Calculated properties

formula  symmetry  case  theory  remark  result  experimental value
α′-CoFe  -  -  PW91  doubtful: it includes the strain energy of another functional's geometry  ΔE relative to Cmmm -47.77 meV per atom  -
FePd2Pt  Pmmm  -  LAK  -  magnetic moment per atom 1.05 μ_B/atom  -
V6AuSi  Pm-3  -  PW91  doubtful: it includes the strain energy of another functional's geometry  enthalpy of formation -0.23 eV atom⁻¹  -
ordered Ba0.5Sr0.5TiO3  P4/mmm  under uniaxial strain of +1% in the [001] direction  GW (G0W0@PBE)  -  calculated minimum direct band gap 3.420 eV  Ba0.5Sr0.5TiO3 (alloy, Pm-3m): smallest direct gap = 3.96 eV (film, optical transmittance)
ordered Mg0.5Zn0.5S0.75Se0.25  P3m1  fixed Cd2Zn2S3Se cell  PBE  -  calculated minimum direct band gap 1.706 eV  -
Ba2ScTaO6  Pmm2  -  r2SCAN  -  longest Ba–neighbour distance in the first coordination sphere 3.081 angstrom  -
WN (tungsten mononitride)  P6_3mc  under uniaxial strain of +2% in the [0001] direction  PBEsol  -  volume per atom 10.1 Å³/atom  unstrained WN (P-6m2): volume = 10.23 Å³/atom (diffraction)
ordered Ga0.2Al0.8P  Imm2  -  PBEsol  -  calculated energy gap 1.45 eV  -
Sn2STe  Cm  -1% uniaxial strain along [100]  revPBE  -  calculated energy gap 0.00 eV  -
Bi4Sb2Te9  -  nanosheet  HSE06  -  electron affinity 4.24 eV  -
MnFe6Co  P4/mmm  (001)-plane biaxial strain: -1.5%, cell clamped out of plane  PBE  -  magnetic moment per atom 2.00 μ_B/atom  -
alpha-quartz silicon dioxide  P3_221  ε_biax = -1.2% in the (0001) plane  PBEsol+D3(BJ)  -  calculated minimum direct band gap 6.145 eV  unstrained SiO2 (P42/mnm): optical gap = 8.75 eV (single crystal, 290 K, optical absorption threshold)
CdSn5Se6  Cmm2  +1% uniaxial strain along [010]  rVV10  -  longest Cd–neighbour distance in the first coordination sphere 2.736 angstrom; average strain perpendicular to the loading direction -0.395 %  -
alpha-BaSnP2O8  -  under uniaxial strain of -1.5% in the [010] direction  vdW-DF-C09  doubtful  reciprocal of the direction-averaged inverse hole effective mass 1.931 m_e  -
CdI2-type titanium ditelluride  -  -  LDA  -  density of electronic states g(E) within roughly 0.2 eV on either side of the Fermi level 0.470 states/eV per atom; mean Fermi velocity ⟨vF⟩ 4.631 10⁵ m/s; orientationally averaged unscreened plasma frequency 3.308 eV; ħω_p,ab 3.668 eV; direction-averaged resistivity scaling figure of merit (ρ0λ) 21.99 10⁻¹⁶ Ω m²; ρλ perpendicular to the c-axis 17.95 10⁻¹⁶ Ω m²  -
GaIn2PAs2  I-4m2  -  PET-MAD-S 1.6 (machine-learned potential)  -  volume per atom 25.6 Å³/atom  -